compound & space group & system & theory & result & expt. \\
\hline
Nb$_2$RuAl$_3$ & P6$_3$/mmc, #194 & - & PBEsol & lowest zone-center optical phonon frequency (negative if imaginary) 95.63 cm-1; e-ph resistivity at 300 K (I ∥ ab) 47.31 μΩ cm; ρ$_{ph}$(300 K) along c 33.65 μΩ cm; e-ph coupling constant 0.402; electronic mean free path at T = 300 K 3.997 nm & - \\
cadmium thiogallate (CdGa$_2$S$_4$) & - & - & r2SCAN & lowest zone-center optical phonon frequency (negative if imaginary) 83.00 cm-1 & - \\
powellite (calcium molybdate) & - & biaxial ε$_∥$ = +1%, (110) plane & r2SCAN & lowest zone-center optical phonon frequency (negative if imaginary) 111.4 cm-1; average high-frequency dielectric constant 3.711; static refractive index n(0) averaged over directions 1.926 & unstrained CaMoO4 (powellite, I41/a): refractive index 1.97 (at 589 nm, anisotropic crystal) \\
ordered AlP$_{0.5}$As$_{0.5}$ & R-3m, #166 & - & GFN1-xTB (tight binding) & lowest zone-center optical phonon frequency (negative if imaginary) 25.65 cm-1 & - \\
SiSn & P63mc & -1% biaxial strain in the (0001) plane & HSE06 & lowest zone-center optical phonon frequency (negative if imaginary) 30.82 cm-1 & - \\
Na$_2$AuH$_5$ & I4mm, #107 & - & PBEsol+D3 & lowest zone-center optical phonon frequency (negative if imaginary) 126.3 cm-1 & - \\
MoZn3 & Pmm2 & - & PBEsol & lowest zone-center optical phonon frequency (negative if imaginary) 71.60 cm-1 & - \\
V2B3 & Cmcm & +2% uniaxial strain along [100] & r2SCAN & lowest zone-center optical phonon frequency (negative if imaginary) 184.7 cm-1 & - \\
CdZn$_3$W$_4$Se$_{16}$ & P2, #3 & - & PET-OMAD-S (machine-learned potential) & lowest zone-center optical phonon frequency (negative if imaginary) 28.98 cm-1 & - \\
ScPtPd2 & P4/mmm & at 15 GPa & rev-vdW-DF2 & lowest zone-center optical phonon frequency (negative if imaginary) 146.1 cm-1 & - \\
Pb2Ti3O8 & C2/m & +1% biaxial strain in the (010) plane & r2SCAN & lowest zone-center optical phonon frequency (negative if imaginary) 70.16 cm-1; average high-frequency dielectric constant 5.499; static refractive index n(0) averaged over directions 2.345 & - \\
Ta$_6$PtAg & Pm-3, #200 & - & PET-OMAD-S (machine-learned potential) & lowest zone-center optical phonon frequency (negative if imaginary) 88.25 cm-1 & - \\
CuPt-ordered Ga$_{0.5}$Al$_{0.5}$As & R3m, #160 & under an applied pressure of 2 GPa & r2SCAN & lowest zone-center optical phonon frequency (negative if imaginary) 65.08 cm-1; Tr(κ$_L$)/3 at 300 K 45.86 W m⁻¹ K⁻¹; κ$_{ph}$(300 K) perpendicular to the c axis 47.87 W m⁻¹ K⁻¹; c-axis κ$_{lat}$ at 300 K 41.84 W m⁻¹ K⁻¹; lattice thermal conductivity (κ$_{xx}$ + κ$_{yy}$ + κ$_{zz}$)/3 at 300 K with one isotope per element 46.63 W m⁻¹ K⁻¹ & Ga0.5Al0.5As (alloy, F-43m) at ambient pressure: thermal conductivity 11 W/(m K) (alloy) \\
RbLuTe$_2$ & P6$_3$/mmc, #194 & - & PBEsol & lowest zone-center optical phonon frequency (negative if imaginary) 22.40 cm-1; average high-frequency dielectric constant 6.955; Tr(κ$_L$)/3 at 300 K 1.992 W m⁻¹ K⁻¹; κ$_{ph}$(300 K) perpendicular to the c axis 2.332 W m⁻¹ K⁻¹; c-axis κ$_{lat}$ at 300 K 1.313 W m⁻¹ K⁻¹; lattice thermal conductivity (κ$_{xx}$ + κ$_{yy}$ + κ$_{zz}$)/3 at 300 K with one isotope per element 2.010 W m⁻¹ K⁻¹ & - \\
RhAg5 & P4/mmm & - & HSE06 & lowest zone-center optical phonon frequency (negative if imaginary) 50.07 cm-1 & - \\
Ba4Hf3TiO12 & Amm2 & - & MACE-MPA-0 (machine-learned potential) & lowest zone-center optical phonon frequency (negative if imaginary) 57.33 cm-1 & - \\
Sr$_2$Pd$_2$Ag & Immm, #71 & applied [010]–[100] shear of +0.75% & PBEsol & lowest zone-center optical phonon frequency (negative if imaginary) 71.31 cm-1 & - \\
3R-WS2 & R3m & +1.5% shear strain between [1-100] and [11-20] & rev-vdW-DF2 & lowest zone-center optical phonon frequency (negative if imaginary) 289.7 cm-1; Tr(κ$_L$)/3 at 300 K 122.2 W m⁻¹ K⁻¹; κ$_{ph}$(300 K) perpendicular to the c axis 181.8 W m⁻¹ K⁻¹; lattice thermal conductivity (κ$_{xx}$ + κ$_{yy}$ + κ$_{zz}$)/3 at 300 K with one isotope per element 166.3 W m⁻¹ K⁻¹ & unstrained WS2 (P63/mmc): thermal conductivity 53 W/(m K) (bilayer), thermal conductivity 124 W/(m K) (in the basal plane, 295 K) \\
Hf$_4$AgGaN$_2$ & P-6m2, #187 & - & PBEsol & lowest zone-center optical phonon frequency (negative if imaginary) 46.39 cm-1; e-ph resistivity at 300 K (I ∥ ab) 27.37 μΩ cm; ρ$_{ph}$(300 K) along c 58.21 μΩ cm; electronic mean free path at T = 300 K 5.956 nm & - \\
ZrRh2Li & P4/mmm & - & PET-OMat-S (machine-learned potential) & lowest zone-center optical phonon frequency (negative if imaginary) 113.1 cm-1 & - \\
In$_2$Ga$_3$As$_4$P & I-4m2, #119 & - & PET-MAD-S 1.6 (machine-learned potential) & lowest zone-center optical phonon frequency (negative if imaginary) 52.77 cm-1; Tr(κ$_L$)/3 at 300 K 20.40 W m⁻¹ K⁻¹; κ$_{ph}$(300 K) perpendicular to the c axis 23.75 W m⁻¹ K⁻¹; lattice thermal conductivity (κ$_{xx}$ + κ$_{yy}$ + κ$_{zz}$)/3 at 300 K with one isotope per element 20.60 W m⁻¹ K⁻¹ & - \\
Co$_2$AgSn$_4$ & R-3m, #166 & - & HSE06 & lowest zone-center optical phonon frequency (negative if imaginary) 75.88 cm-1 & - \\
InAl$_2$N$_3$ & P3m1, #156 & biaxial ε$_∥$ = +2.25%, (10-10) plane & PBEsol & lowest zone-center optical phonon frequency (negative if imaginary) 60.26 cm-1 & - \\
quaternary Heusler MnCoNiSn & - & biaxial ε$_∥$ = +1%, (001) plane & HSE06 & lowest zone-center optical phonon frequency (negative if imaginary) 181.9 cm-1 & - \\
CsRbPdCl$_4$ & Pmmm, #47 & - & r2SCAN & lowest zone-center optical phonon frequency (negative if imaginary) 55.96 cm-1 & - \\
CuC$_2$NH$_2$Br & P-1, #2 & biaxial ε$_∥$ = +2.4%, (010) plane & r2SCAN+D3(BJ) & lowest zone-center optical phonon frequency (negative if imaginary) 46.27 cm-1 & - \\
Cd2Hg3S3Se2 & Imm2 & +2.4% biaxial strain in the (001) plane, other dimensions held & Stillinger-Weber (force field) & lowest zone-center optical phonon frequency (negative if imaginary) 43.41 cm-1 & - \\
SrCaZnTeO6 & Cm & - & r2SCAN & lowest zone-center optical phonon frequency (negative if imaginary) 31.38 cm-1; average high-frequency dielectric constant 3.905; static refractive index n(0) averaged over directions 1.976 & - \\
PbCdBr$_2$I$_2$ & C2/m, #12 & applied [010]–[001] shear of +2.25% & HSE06+D3 & lowest zone-center optical phonon frequency (negative if imaginary) 33.24 cm-1 & - \\
CaLaPdCu & F-43m, #216 & - & HSE06 & lowest zone-center optical phonon frequency (negative if imaginary) 55.22 cm-1 & - \\
ordered Cd$_{0.5}$Zn$_{0.5}$Te & Pmc2$_1$, #26 & applied [100]–[001] shear of +4.5% & r2SCAN & lowest zone-center optical phonon frequency (negative if imaginary) 31.25 cm-1; average high-frequency dielectric constant 7.548; static refractive index n(0) averaged over directions 2.747 & - \\
Zn$_2$SnGeAs$_4$ & I-4, #82 & - & SevenNet-l3i5 (machine-learned potential) & lowest zone-center optical phonon frequency (negative if imaginary) 60.52 cm-1 & - \\